TaZrScO6 [P4_2nm, #102] by DFT-r2SCAN → volume 12.2 Å³ per atom
AgCo5Ti4 [P4/mmm, #123], (110) surface, 4.2 Å thick film by BEEF-vdW → density of states within about 0.2 eV of the Fermi level 1.030 states/eV per atom
Y3Se2 [R-3c, #167], (10-11) surface, 11.3 Å thick film by HISS → density of states within about 0.2 eV of the Fermi level 0.583 states/eV per atom
Magnéli phase tetratitanium heptoxide by DFT-r2SCAN → lattice constant a 5.590 Å, lattice constant b 6.903 Å, lattice constant c 7.110 Å; vs expt.: a = 5.593 Å (X-ray diffraction, on the paper's own axes)
RuTaLiSi [F-43m, #216], (110) surface, 6.4 Å thick film by r2SCAN+SOC → work function 3.59 eV
BaRhF6 (barium hexafluororhodate(IV)) [R-3m, #166], substitutional O impurity at the F site, 1 of 18 replaced by DFT (LDA) (remark: doubtful: it includes the strain energy of another functional's geometry) → substitution energy 2.33 eV
W6PCl17 [Imm2], neutral Cl vacancy (site 6 of 8), 24-atom cell by DFT-r2SCAN → net spin moment of the cell 1 μB, largest spin moment on one atom 0.668 μB
ordered Mg0.5Cd0.5Se [P-4m2, #115] by DD-r2SCANH → calculated widest gap near the Fermi level 3.135 eV, calculated gap between filled and empty levels 3.135 eV
WCo6Mn6Ge5 [P-62m, #189], long dopant–dopant distance by DFT-HSE06 (remark: doubtful: the cell, or its vacuum, may be too small for this result) → net spin moment of the cell 51.8 μB
Co5Fe [P-3m1, #164] by DFT-PBEsol → volume 10.7 Å³ per atom
Si4C3Ge [Pm, #6], neutral Si vacancy (site 4 of 8), 32-atom host supercell, chemical potentials taken from the elemental phases by DFT (LDA) (remark: doubtful: it includes the strain energy of another functional's geometry) → formation energy 1.35 eV
Zn2Mg2CsAs3 [P-4m2, #115], neutral Mg vacancy, 32-atom host supercell, chemical potentials taken from the elemental phases by DFT-HSE06 (remark: doubtful: it includes the strain energy of another functional's geometry) → formation energy 3.14 eV